Simulation summary

Q: What does CAM-B3LYP give for β-BeO (ε_biax = -2% in the (110) plane)?
A: The computed VBM–CBM gap is 12.84 eV.
Experiment gives unstrained BeO (P63mc) a band gap of 10.6 eV.

Task: estimate the r²SCAN+D3(BJ)+SOC result for RbTaSCl4 (C2).
Answer: computed VBM–CBM gap 2.72 eV

Task: estimate the HSE result for CuPt-type AlInP2 (ε_biax = -3% in the (0001) plane).
Answer: computed smallest direct gap 2.401 eV, strain energy 23.46 meV per atom and direction-averaged in-plane stress σip (positive for tension) -5.549 GPa
In the lab, Al0.5In0.5P (alloy, F-43m) shows a smallest direct gap of 2.69 eV (film, 5 K).

Q: What does PET-MAD-S 1.6 (machine-learned potential) give for Sc2GeSe4 (Fd-3m) (remark: without LO-TO splitting)?
A: The highest Γ-point phonon frequency is 279 cm-1.

Q: What does B1WC give for MgSe2Zn (P3m1) (uniaxial strain ε = -1% along [0001])?
A: The computed VBM–CBM gap is 2.63 eV.

Task: estimate the PET-MAD-S 1.6 (machine-learned potential) result for chalcopyrite AgInTe2.
Answer: atomic volume 34.0 Å³/atom
When it is measured, the volume is 33.02 Å³/atom (diffraction).

Q: What does optB88-vdW give for Ga2In2S3Se (R3m) (ε_biax = +2% in the (0001) plane)?
A: The strain energy is 5.741 meV per atom and the direction-averaged in-plane stress σip (positive for tension) is 1.696 GPa.

Task: estimate the r²SCAN result for CLa5 (R-3m).
Answer: near-Fermi-level density of states (DOS, window half-width ≈ 0.2 eV) 1.001 states/eV per atom, Hill-averaged shear modulus GH 10.13 GPa, modulus of elasticity (Hill average) 27.24 GPa, c11 63.33 GPa, c12 23.24 GPa and c13 9.62 GPa